Calculated properties

According to DD-r²SCANH with spin-orbit coupling, HgGaF<sub>5</sub> in C2/c, no. 15 has a theoretical bandgap energy of 6.9 eV.
According to r²SCAN+rVV10, lithium gallium sulfide in I-42d, no. 122 has a theoretical bandgap energy of 3.6 eV. In experiments on LiGaS2 (Pna21), the band gap is 3.93 eV (300 K, optical absorption).
According to HSE06, SnAs2 in Pnma has a theoretical bandgap energy of 0.4 eV.
According to HSE06, NaInGeSiAs<sub>4</sub> in I-4, no. 82 has a theoretical bandgap energy of 0.8 eV.
According to r²SCAN, MnFe<sub>8</sub>Rh<sub>3</sub> in Pmmm, no. 47 has a theoretical bandgap energy of 0.0 eV.
According to r²SCAN, Zr<sub>2</sub>NTe<sub>2</sub> in P-3m1, no. 164 has a theoretical bandgap energy of 0.0 eV.
At the HSE06+D3 level, aluminium monosulfide in R3m, no. 160 shows a theoretical bandgap energy of 2.1 eV.
According to HSE06, Li3ScTiV3Co5Ge5 in Imm2 has a theoretical bandgap energy of 0.0 eV.
At the r²SCAN level, Pd3Te4 in Fd-3m shows a theoretical bandgap energy of 0.0 eV. Experiment gives Pd1.5Te2 (alloy) a band gap of 0 eV (a metal, no gap).
According to r²SCAN, VBe<sub>2</sub>C<sub>2</sub> in P6<sub>3</sub>/mmc, no. 194 has a theoretical bandgap energy of 0.0 eV.
According to DD-RSH-CAM with spin-orbit coupling, BiAsO3 in Pc has a theoretical bandgap energy of 4.2 eV.
According to HSE06, AgScSe<sub>2</sub> in R-3m, no. 166 has a theoretical bandgap energy of 1.9 eV.